Zn3SeTe2 in P63mc; r2SCAN+D4; volume: 26.3 Å^3/atom
cinnabar-type cadmium telluride, -1.2% equibiaxial strain in (10-10); PET-MAD-S 1.6 (machine-learned potential); softest optical mode frequency at q = 0 (negative if unstable): 25.10 1/cm
CdZnS2 in P-4m2, +0.8% uniaxial strain along [001]; Stillinger-Weber (force field); volume: 22.2 Å^3/atom
ordered TlBr$_{0.6}$I$_{0.4}$ in C2/m; LDA; formation energy per atom: -0.94 eV atom⁻¹
ordered Sr$_{0.5}$Ca$_{0.5}$Sb$_2$ in P-1, +0.5% equibiaxial strain in (001); PBEsol; volume: 29.0 Å^3/atom
Ag$_2$MnPbS$_4$ in I-42m; PBEsol; electronic density of states near the Fermi level (within about 0.2 eV): 0.365 states/eV per atom; degree of spin polarisation around E$_F$: 99.18 %; c$_{11}$: 76.42 GPa; c$_{12}$: 66.98 GPa; c$_{13}$: 56.06 GPa; c$_{33}$: 57.83 GPa
ZrTiMo2Si2 in P4mm; HSE06 (remark: doubtful: the cell is unstable against strain in DFT); c$_{11}$: 191.7 GPa; c$_{12}$: 238.9 GPa; c$_{13}$: 106.2 GPa; c$_{33}$: 380.5 GPa; c$_{44}$: 75.75 GPa
LiSi$_2$P$_3$ in Imm2; HISS; calculated band gap: 1.01 eV
AgCuTl2S4 in I-4; LDA; calculated band gap: 0.00 eV
Y2SiAlC in P4/mmm; PET-OMat-S (machine-learned potential); softest optical mode frequency at q = 0 (negative if unstable): 76.78 1/cm
CsLiTeO$_4$ in F-43m; r2SCAN (remark: without LO-TO splitting); highest phonon wavenumber at q = 0 (without LO–TO splitting): 861 1/cm
SrMgO$_2$ in P4/nmm; PBEsol; volume: 13.5 Å^3/atom
TaNb$_2$Co$_2$Mo in Cmmm, at the lattice parameters of TaNb$_2$W$_2$Mo; PBEsol; electronic density of states near the Fermi level (within about 0.2 eV): 1.131 states/eV per atom; degree of spin polarisation around E$_F$: -40.94 %; highest spin magnetic moment among all atomic sites: 1.225 μB
Ba$_2$LuZrO$_6$ in C2/m; PBEsol; θ$_D$ from elastic constants: 334.5 K
Pb$_5$SnS$_4$Se$_2$ in P-3m1; r2SCAN+rVV10; formation energy per atom: -0.67 eV atom⁻¹
ScGaAlN$_3$ in P3m1, -0.5% uniaxial deformation along [1-100]; PET-OMat-S (machine-learned potential); mean phonon thermal conductivity κ$_{ph}$ at a temperature of 300 K: 7.035 W m-1 K-1; κ$_L$ perpendicular to c at 300 K: 7.788 W m-1 K-1; lattice contribution to the c-axis thermal conductivity at 300 K: 5.530 W m-1 K-1; average lattice thermal conductivity of the isotopically pure crystal at 300 K: 7.051 W m-1 K-1
C$_4$Te$_6$ in P2$_1$/c; rVV10 (remark: doubtful); a: 6.884 Å; length of lattice vector b: 7.237 Å; cell angle beta (conventional cell): 104.2 degrees
PtPd2Cu in P4/mmm; EAM (force field); bulk modulus: 215 GPa
ordered In$_{0.5}$Ga$_{0.5}$P in P3m1; HSE06@PBE; calculated lowest direct bandgap: 1.403 eV [measured: In0.5Ga0.5P (alloy, F-43m): band gap = 1.9 eV (295 K)]
Fe$_2$AlSi in P4/mmm; HSE06; θ$_D$ from elastic constants: 742.9 K
Ta$_3$Al$_5$ in Pmmm; rev-vdW-DF2; electronic density of states near the Fermi level (within about 0.2 eV): 0.486 states/eV per atom
ordered Ba$_{0.5}$Sr$_{0.5}$Ga$_2$O$_4$ in P-31m; HSE06; formation energy per atom: -2.31 eV atom⁻¹
Au$_2$AgNiIn$_2$ in C2, +2% equibiaxial strain in (010); PBEsol+DMFT; largest paramagnetic-state d-shell local moment at long times: 0.140 μB; largest instantaneous d-electron local moment: 0.987 μB; m*/m$_{band}$: 1.336
Zn$_2$Sb$_2$O$_7$ in C2/c; PBEsol; static relative permittivity: 10.8